compound & space group & case & measured & theory & remark & result \\
\hline
SrNi2Ga2O7 & C2/c & - & - & PBE+U & - & ΔH_f -1.84 eV atom⁻¹ \\
W3MoSe8 & P-6m2, No. 187 & - & - & HSE06@PBE & - & calculated E_g^dir 1.900 eV \\
TlTe & I4/mcm & -2% biaxial strain in the (100) plane & - & DFT (PBEsol) & doubtful & mean density of states in a window of roughly ±0.4 eV centred on E_F 0.233 states/eV per atom \\
PbTi2HfS6 & P4/mmm, No. 123 & - & - & DFT (PBE) & - & mean density of states in a window of roughly ±0.2 eV centred on E_F 0.577 states/eV per atom \\
Bi2Cd & I4/mmm, No. 139 & - & - & DFT (LDA) & - & ΔH_f 0.13 eV atom⁻¹ \\
tetragonal zirconium oxide & - & uniaxial strain ∥ [110]: +3.6% & unstrained ZrO2 (P42/nmc): volume = 11.16 Å³/atom (diffraction) & DFT (LDA) & - & volume 11.0 Å^3/atom \\
MoSi2-type AlAu2 & I4/mmm, No. 139 & lattice fixed to that of MnAu2 & - & DFT (PBEsol) & - & mean density of states in a window of roughly ±0.2 eV centred on E_F 0.242 states/eV per atom; ⟨v_F⟩ 11.43 10⁵ m/s \\
rock-salt strontium sulphide & - & ε_biax = +1.2% in the (110) plane & - & DFT (PBEsol) & - & energy relative to the unstrained structure 2.117 meV/atom; mean in-plane stress σ_∥ (positive = tensile) 1.244 GPa \\
tellurium & C2/m, No. 12 & external pressure of 2 GPa & Te (rhombic) at ambient pressure: density = 6.24 g/cm³ (293 K) & DFT (PBEsol) & - & unit-cell parameter a 6.481 Å; b lattice parameter 4.749 Å; c lattice constant 5.661 Å; crystal density 7.409 g/cc; average nearest-neighbor distance ⟨d_NN⟩ 3.106 Å; shortest Te–neighbor distance in the first coordination shell 3.106 Å \\
PbHfCSn & Pmm2, No. 25 & - & - & PBE+D3(BJ) & - & volume 23.2 Å^3/atom \\
Li5NbO5 & C2/m, No. 12 & - & - & GW (G0W0 from PBE) & - & calculated E_g^dir 5.251 eV \\
Cu2GaAlTe4 & I-4, No. 82 & - & - & PET-MAD-S 1.6 (machine-learned potential) & - & ΔH_f -0.40 eV atom⁻¹ \\
Cu2NiO3 & P42/mmc, No. 131 & - & - & PET-MAD-S 1.6 (machine-learned potential) & - & single-crystal elastic constant C44 18.25 GPa \\
InGaPSb & Cm, No. 8 & - & - & vdW-DF-cx & - & volume 27.8 Å^3/atom \\
Al2O3 & R3m & - & - & DFT (PBE) & doubtful: it includes the strain energy of another functional's geometry & E − E(C2/m) 81.51 meV/atom \\
zinc(II) oxide & - & external pressure of 20 GPa & ZnO (P63mc) at ambient pressure: electronic permittivity = 3.7 & DFT (PBE) & doubtful & average ε_∞ 4.952 \\